Calculated properties

* ZrW3Zn [P4/nmm]: r²SCAN cell volume per atom 16.9 Å^3/atom
* Cs2Ag2SiTe4 [Ibam]: r²SCAN+rVV10 cell volume per atom 34.3 Å^3/atom
* tetragonal Rh-In compound Rh2In3 [I4/mmm], (001)-oriented surface: r²SCAN+rVV10 surface energy 1.00 J m-2
* tetragonal CsOSc2SeTe [P4mm]: r²SCAN E_form -2.18 eV per atom
* trigonal AuBaLaSi2Zn [P3m1]: r²SCAN magnetic moment 0.00 μB/atom
* rhombohedral CsGeCl3 [R3m]: HSE theoretical min. direct gap 2.43 eV
* A-type Nd2O3: HSE cell volume per atom 15.4 Å^3/atom [observed: Nd2O3 (P321): volume = 15.35 Å³/atom (diffraction)]
* trigonal gold gallium aluminum oxide (Au2GaAlO4) [P-3m1]: r²SCAN cell volume per atom 11.6 Å^3/atom
* monoclinic Al3C2LaMgN2 [C2/m], (100)-oriented surface: r²SCAN r2SCAN molecular adsorption energy of CH4 -0.18 eV
* orthorhombic magnesium scandium hafnium nitride (Mg6ScHf5N12) [F222]: r²SCAN E_ad of F using r²SCAN -0.28 eV
* Sn7O8 [F-43m]: a learned potential, on slabs that it relaxed and DFT didn't ⟨γ⟩_Wulff (MLIP-relaxed slabs, not DFT-relaxed) 0.55 J m-2, percentage area of the dominant form in the equilibrium habit, from slabs optimised with a machine-learned interatomic potential and not DFT 85 %, Wulff shape flatness (MLIP-relaxed slabs, no DFT relaxation) 1, elongation of the Wulff construction from slabs optimized with a machine learning interatomic potential but not with DFT 1, equilibrium morphology sphericity (slabs optimised by ML potential, not by DFT) 0.93
* Sc4NiAu3Pb4 [I-42m]: r²SCAN modulus of rigidity (G) 39 GPa, elastic modulus 102 GPa
* tetragonal lanthanum cobalt germanide (LaCoGe) [P4/nmm]: GGA-PBEsol (remark: the magnetic order is undecided) magnetic moment 0.12 μB/atom
* orthorhombic Y-Os-Pt-Al compound Y2OsPtAl2 [Pmc21], (011)-oriented surface: RPBE RPBE-calculated nitrogen adsorption energy ΔE_N* -1.05 eV
* orthorhombic cobalt titanium tantalum oxide (CoTi2Ta3O12) [Cmm2]: r²SCAN largest local moment 2.50 Bohr magnetons, lowest energy among non-FM spin configurations, referenced to FM -2.5 meV per magnetic atom
* orthorhombic MoO16Si4Zr3 [Pmm2], (100)-oriented surface: r²SCAN surface energy 1.00 J m-2
* cubic lithium scandium ruthenium telluride (LiScRuTe) [F-43m]: r²SCAN largest local moment 1.15 Bohr magnetons, saturation magnetic polarisation J_s 0.00 T, spin polarization ratio at the Fermi energy (absolute value) 0.00 %, lowest energy among non-FM spin configurations, referenced to FM -49.7 meV per magnetic atom
* hexagonal titanium gallium boride (Ti9Ga4B12) [P-6m2]: r²SCAN E_form -0.91 eV per atom
* TlAg6V5F36 [C2/m]: r²SCAN mass per unit volume 4.04 g/cm³, energy above the convex hull of competing phases 29 meV per atom, energy of cohesion 3.92 eV per atom
* In6MoO12 [R-3]: r²SCAN E_form -1.88 eV per atom
* hexagonal scandium germanide (ScGe) [P63/mmc]: GGA-PBEsol modulus of rigidity (G) 45 GPa, elastic modulus 114 GPa
* CuNbO3 [P-1]: r²SCAN modulus of rigidity (G) 24 GPa, elastic modulus 66 GPa
* rhombohedral B2BaO4 [R-3]: r²SCAN cell volume per atom 14.3 Å^3/atom [observed: B2BaO4 (R3c): volume = 13.92 Å³/atom (323 K, diffraction)]
* rhombohedral CaF3O3Rb2Sb [R3m]: r²SCAN electron self-trapping energy 1.60 eV, energy of the self-trapped electron level below the conduction band edge 3.62 eV, energy gain from electron self-localization on a metal or metalloid atom 1.60 eV